{"compound": "Si-I", "method": "r2SCAN meta-GGA", "Poisson's ratio (Hill average)": 0.214, "Vickers hardness (empirical estimate) [GPa]": 10.35, "longitudinal speed of sound in a polycrystal [km/s]": 9.027, "transverse speed of sound in a polycrystal [km/s]": 5.446, "elastic Debye temperature [K]": 658.5, "expt.": "Poisson's ratio = 0.22 (diamond, single crystal), Knoop hardness = 1150 kgf/mm² (diamond, 300 K), longitudinal speed of sound = 8.95 km/s (298 K, isotropic average from elastic moduli), transverse speed of sound = 5.33 km/s, Debye temperature = 645 K (single crystal, 280 K)"}
{"compound": "RhSc", "space_group": "Pm-3m, No. 221", "system": "fixed YRh cell", "method": "DFT-LDA", "Poisson's ratio (Hill average)": 0.294, "longitudinal speed of sound in a polycrystal [km/s]": 4.094, "transverse speed of sound in a polycrystal [km/s]": 2.210, "elastic Debye temperature [K]": 276.2, "expt.": "unstrained RhSc (CsCl type, Pm-3m): Debye temperature = 409 K (calorimetric, extrapolated to 0 K)"}
{"compound": "arsenolite (As2O3)", "method": "DFT-LDA", "Poisson's ratio (Hill average)": 0.226, "longitudinal speed of sound in a polycrystal [km/s]": 3.019, "transverse speed of sound in a polycrystal [km/s]": 1.797, "elastic Debye temperature [K]": 241.9, "expt.": "As2O3 (amorphous): Poisson's ratio = 0.32; As2O3 (phase not stated): Debye temperature = 140 K (calorimetric, Debye fit near T = 0.3 theta)"}
{"compound": "AuPt3", "space_group": "Pm-3m, No. 221", "system": "fixed Fe3Au cell", "method": "DFT (PBEsol)", "Poisson's ratio (Hill average)": 0.396, "transverse speed of sound in a polycrystal [km/s]": 2.417, "elastic Debye temperature [K]": 348.6}
{"compound": "cubic perovskite AgF3Mg", "method": "DFT-LDA", "Poisson's ratio (Hill average)": 0.311, "longitudinal speed of sound in a polycrystal [km/s]": 5.723, "transverse speed of sound in a polycrystal [km/s]": 2.999, "elastic Debye temperature [K]": 445.3}
{"compound": "rock-salt FK", "method": "PW91", "Poisson's ratio (Hill average)": 0.249, "longitudinal speed of sound in a polycrystal [km/s]": 4.685, "transverse speed of sound in a polycrystal [km/s]": 2.708, "elastic Debye temperature [K]": 331.3, "expt.": "Poisson's ratio = 0.274 (298 K), longitudinal speed of sound = 4.63 km/s (rock salt, 300 K, Hill average of single-crystal constants, ultrasonic pulse), transverse speed of sound = 2.571 km/s (rock salt, 295 K, Hill average of single-crystal constants, ultrasonic pulse), Debye temperature = 336 K (cubic)"}
{"compound": "CsCl-type MgY", "system": "initially CsCl-type", "method": "r2SCAN meta-GGA", "Poisson's ratio (Hill average)": 0.246}
{"compound": "L12 Al3Sc", "space_group": "Pm-3m, No. 221", "method": "DFT-LDA", "Poisson's ratio (Hill average)": 0.174, "longitudinal speed of sound in a polycrystal [km/s]": 7.847, "transverse speed of sound in a polycrystal [km/s]": 4.929, "elastic Debye temperature [K]": 636.6, "expt.": "Poisson's ratio = 0.201"}
{"compound": "C15 Al2Ca", "method": "DFT-LDA", "Poisson's ratio (Hill average)": 0.193, "longitudinal speed of sound in a polycrystal [km/s]": 6.839, "transverse speed of sound in a polycrystal [km/s]": 4.219, "elastic Debye temperature [K]": 509.7}
{"compound": "CsCl-type AlSc", "method": "DFT-LDA", "Poisson's ratio (Hill average)": 0.275}
{"compound": "CsSnBr3", "space_group": "Pm-3m", "system": "on the lattice of CsSnI3", "method": "DFT (PBEsol)", "Poisson's ratio (Hill average)": 0.202, "longitudinal speed of sound in a polycrystal [km/s]": 2.144, "transverse speed of sound in a polycrystal [km/s]": 1.311, "elastic Debye temperature [K]": 119.6}
{"compound": "antiperovskite BInSc3", "space_group": "Pm-3m, No. 221", "method": "DFT-LDA", "Poisson's ratio (Hill average)": 0.232, "longitudinal speed of sound in a polycrystal [km/s]": 6.018, "transverse speed of sound in a polycrystal [km/s]": 3.554, "elastic Debye temperature [K]": 437.6}